DFT results

1. YB₃O₆ (001) [P2₁/c, #14]: r²SCAN IP 6.75 eV
2. LuRh [Pm-3m], (110) surface: RPBE RPBE adsorption energy of N -0.24 eV, RPBE adsorption energy of O -1.37 eV, RPBE adsorption energy difference E_ads(N) − E_ads(O) 1.13 eV
3. NiPt₃Al₆ (011̄2) [P3m1, #156], nonmagnetic calculation: r²SCAN surface energy per unit area 1.44 J/m²
4. Fe₃Ir₂ [C2/m, #12]: r²SCAN shear modulus G 105 GPa, Young modulus 273 GPa
5. SrSbO₃ [P2₁/c, #14]: r²SCAN shear modulus G 59 GPa, Young modulus 155 GPa
6. KAsO₃ [P1̄, #2]: r²SCAN atomic volume 17.6 Å3/atom [experimental value: KAsO3 (P21/c): volume = 17.39 Å³/atom (300 K, diffraction)]
7. Ca18Mg5PtO24 [P-1], compare: mixture: RPBE RPBE equilibrium volume 13.67 Å3/atom, ΔEf (RPBE) -2.514 eV per atom
8. InAl2As3 [Cmc21]: r²SCAN net spin moment 0.00 μB/atom
9. Ca5Zn12GaSb12 [P-31m]: HSEsol D_calc 5.66 g/cm^3, signed distance to the hull of all other phases (positive above) 31 meV/atom
10. LaYPd6 [P4/mmm], (201) surface: r²SCAN surface energy per unit area 1.35 J/m²
11. LiSrOF [Pnma, #62]: r²SCAN atomic volume 13.0 Å3/atom
12. Li₂Ge₃Te₂O₁₃ [P3̄, #147]: r²SCAN D_calc 5.03 g/cm^3, signed distance to the hull of all other phases (positive above) 71 meV/atom, E_coh 4.33 eV per atom
13. BiHf₃Si₃BO₁₆ [P4̄m2, #115]: r²SCAN+rVV10 computed VBM–CBM gap 1.04 eV
14. Ta₃ZnN (130) [Cmcm, #63]: r²SCAN (remark: on (130), with the saddle 0.48 eV below the gas) ΔE‡_diss from H₂O(g) (r²SCAN) 0.00 eV
15. Ga₁₇As₁₅ [I4̄3m, #217]: r²SCAN+rVV10 bulk elastic modulus 72 GPa
16. Rb2TiSi3O9 [P63/m], (10-10) surface, slab: large: the study of adsorption in HSE06 (starting from r²SCAN's structures) E_ads(O) from HSE06 3.83 eV, H₂O adsorption energy (HSE06) -0.69 eV, atomic oxygen adsorption energy minus H₂O adsorption energy with the HSE06 hybrid functional 4.52 eV
17. SnTaS₄ [P3m1, #156]: r²SCAN atomic volume 22.5 Å3/atom
18. UCrC₂ [Pnma, #62]: r²SCAN net spin moment 0.00 μB/atom
19. LiZrTiTaC₂S₂ [R3m, #160]: GGA-PBEsol formation energy from the elements -1.22 eV per atom
20. LaCu₃Al₄O₁₂ [Im3̄, #204]: HSE computed VBM–CBM gap 2.81 eV
21. RbKU₂O₆ [Fm3̄m, #225]: r²SCAN net spin moment 0.00 μB/atom
22. BeSiP₂ [I4̄2d, #122], pair: Be Si: PET-MAD, in a cluster expansion on structures that the potential relaxed and DFT didn't disordering temperature T_dis (MLIP-CE) 1700 K, complete disordering temperature (MLIP-based cluster expansion) 1760 K, fraction of antisite defects at 1000 K (ML potential cluster expansion) 0.0 %, chemical ordering energy from a cluster expansion fitted to a machine-learning potential 96 meV/atom
23. TaAu₁₂ (111) [Im3̄, #204]: r²SCAN surface energy per unit area 1.00 J/m²
24. CsHfZrTi₄GaSi₉Te₂ [Pmmm, #47]: r²SCAN+rVV10 net spin moment 0.00 μB/atom
25. Na₂IrN [P3₁12, #151]: r²SCAN D_calc 5.94 g/cm^3, E_coh 3.70 eV per atom, N(EF) 0.155 per eV per atom
26. EuMgIn11Al3F24 [Cmmm]: HSEsol (remark: the magnetic order is undecided) maximum local magnetic moment 6.77 Bohr magnetons, saturation magnetic polarisation Js 0.12 T, energy gain of the FM state over the most stable alternative spin configuration 0.0 meV per magnetic atom
27. Li₈TaNb₇O₂₄ (101̄1) [R3, #146]: r²SCAN surface energy per unit area 0.92 J/m²
28. V₅S₈ [C2/m, #12]: r²SCAN, Reuss's bound at 300 K r2SCAN-calculated K_Reuss at 300 K 49.7 GPa
29. Tl₂Mg₁₂Zn₁₂Te₁₃Se₁₃ (0001) [R3, #146]: r²SCAN (remark: perhaps lowered by a distortion) surface energy per unit area 0.49 J/m²
30. AgPdF₄ [C2/m, #12]: r²SCAN bulk elastic modulus 64 GPa
31. Ti₂CrOs₃ [P3̄m1, #164]: r²SCAN bulk elastic modulus 265 GPa
32. Sc₂ZrW₂ReOs₂ (101̄1̄) [R3̄m, #166]: r²SCAN surface energy per unit area 2.76 J/m²